Calculated properties

According to r2SCANh, cubic perovskite CsCaH3 has a computed E_g of 4.32 eV.
At the HSE06 level, tetragonal Lu3BC3 (No. 123) shows a computed E_g of 0.00 eV.
According to HSE06, rhombohedral LuInSe2 (No. 166) has a computed E_g of 0.91 eV.
According to HSE06, rhombohedral KSi3O2N3 (No. 146) has a computed E_g of 5.88 eV.
At the HSE06 level, rhombohedral Bi2SeS2 (No. 160) shows a computed E_g of 1.02 eV.
According to HSEsol, tetragonal KBS2 (No. 122) has a computed E_g of 3.91 eV.
At the r2SCAN+U level, tetragonal NiMn2O6 (No. 136) shows a computed E_g of 0.05 eV.
At the r²SCAN level, Mn4Co15Ga4Al14 (R-3m) shows a computed E_g of 0.00 eV.
According to HSE06, monoclinic Ba2ThO4 (No. 12) has a computed E_g of 4.41 eV.
According to r2SCAN+U, K2SnF6 (C2/m) (no spin) has a computed E_g of 6.58 eV.
According to HSE06, cubic NaBa2TcH6 (No. 225) has a computed E_g of 2.15 eV.
Measurements on NiAl (Pm-3m) find a band gap of 0 eV (CsCl structure, metallic, no gap). According to PBEsol, B2 NiAl (Pm-3m) has a computed E_g of 0.00 eV.
According to HSE06, tetragonal LiAgAl2S4 (No. 82) has a computed E_g of 3.92 eV.
According to HSE06, CsSc2AsS2 (P-3m1) has a computed E_g of 0.81 eV.
As measured, CuAlS2 (I-42d) has a band gap of 3.4 eV. At the HSE06 level, CuAlS2 (Cmmm) shows a computed E_g of 2.78 eV.
At the HSE06 level, Ge3N4 (Cmmm) shows a computed E_g of 1.28 eV.
At the HSE06 level, tetragonal Ba3Mo2O5I2 (No. 139) shows a computed E_g of 2.01 eV.
Experiment gives RbBr (Fm-3m) a band gap of 7.7 eV (single crystal). According to HSE06, hexagonal RbBr (No. 194) has a computed E_g of 5.47 eV.
At the PBE level, CrAu2 (P6/mmm) shows a computed E_g of 0.00 eV.
Measurements on BaCu2S2 (Pnma) find a band gap of 2.3 eV (α). At the DD-r2SCANH with spin-orbit coupling level, BaCu2S2 (Pnma) shows a computed E_g of 2.13 eV.
According to r2SCAN+rVV10, Li7Ca6 (R-3m) has a computed E_g of 0.00 eV.
At the r2SCAN+U level, triclinic K2AgCoF6 (No. 2) shows a computed E_g of 0.67 eV.
At the GW (G0W0 from r2SCAN) level, tetragonal RbNaCdSe2 (No. 119) (start: r²SCAN) shows a computed E_g of 2.61 eV.
According to evGW0, Ca2SCl2 (P-3m1) has a computed E_g of 6.58 eV.
According to HSE06, rhombohedral Rb2Zn(SeO3)2 (No. 166) has a computed E_g of 6.02 eV.
In the lab, ZnSc2S4 (Fd-3m) shows a band gap of 2.07 eV (powder, diffuse reflectance). At the r2SCAN+D3 level, ZnSc2S4 thiospinel shows a computed E_g of 0.90 eV.
At the r²SCAN level, Lu3PbC (Pm-3m) shows a computed E_g of 0.00 eV.
At the r²SCAN level, BaCdTl (Pnma) shows a computed E_g of 0.00 eV.
At the an optimally tuned hybrid with spin-orbit coupling level, cubic Ba2HfSnO6 (No. 225) shows a computed E_g of 6.59 eV.
In the lab, SiP2 (Pnma) shows an optical gap of 2.06 eV (5.5 K, A-exciton photoluminescence). According to GW (G0W0 from r2SCAN), orthorhombic SiP2 (No. 62) (start: r²SCAN) has a computed E_g of 2.41 eV.
According to r²SCAN, rhombohedral SiTeS (No. 148) has a computed E_g of 2.30 eV.
At the r²SCAN level, monoclinic Lu2PtGe6 (No. 12) (spin-paired calculation) shows a computed E_g of 0.00 eV.